Computed values

In experiments on TiO2 (P42/mnm), the smallest direct gap is 3.2 eV (rutile). With PBEsol0, we obtain for rutile TiO2 (P42/mnm) a computed lowest direct bandgap of 4.041 eV.
With HSE06@PBE, we obtain for Hf2SiN4 (Cc) (on the lattice of Ge2SiN4) a computed lowest direct bandgap of 1.718 eV.
Calculations on Li2HOI (Pnma) with r2SCAN yield a computed lowest direct bandgap of 5.012 eV.
Calculations on a two-dimensional crystal of ordered Mo0.25W0.75Se1.5Te0.5 (uniaxial ΔL/L_0 = +2% along the in-plane direction orthogonal to a shortest lattice vector) with HSE06@PBE yield a computed lowest direct bandgap of 1.820 eV.
In the lab, MgSiN2 (Pna21) shows a smallest direct gap of 6.35 eV (film, optical transmittance). With GW (G₀W₀@PBE), we obtain for rhombohedral MgSiN2 (R3m) a computed lowest direct bandgap of 2.987 eV.
With HSE03, we obtain for tetragonal Ca3BN3 (P4/mmm) a computed lowest direct bandgap of 1.140 eV.
When unstrained SiC (cubic, F-43m) is measured, the smallest direct gap is 6.0 eV (300 K). Calculations on 2H-SiC (P6_3mc) ((10-10) in-plane biaxial strain of +1.6%) with HSE06 yield a computed lowest direct bandgap of 4.998 eV.
With r2SCANh, we obtain for orthorhombic GeSi2O6 (C222) (pressurized to 6 GPa) a computed lowest direct bandgap of 6.149 eV.
Calculations on zinc-blende Si0.5Ge0.5 with GW (G₀W₀@PBEsol) yield a computed lowest direct bandgap of 2.835 eV.
Calculations on a two-dimensional crystal of ordered W0.5Mo0.5S1.25Se0.75 (uniaxial ΔL/L_0 = +3.6% along the in-plane direction orthogonal to a shortest lattice vector) with HSE06@PBE yield a computed lowest direct bandgap of 1.932 eV.
As measured, unstrained HfO2 (monoclinic, P21/c) has a smallest direct gap of 5.61 eV (powder, 300 K, diffuse reflectance). With HSE06, we obtain for polar orthorhombic HfO2 (Pca2_1) (under biaxial strain of +1.5% in the (001) plane, other dimensions fixed) a computed lowest direct bandgap of 6.207 eV.
Calculations on trigonal MgPbSSe (P3m1) with PBEsol yield a computed lowest direct bandgap of 1.711 eV.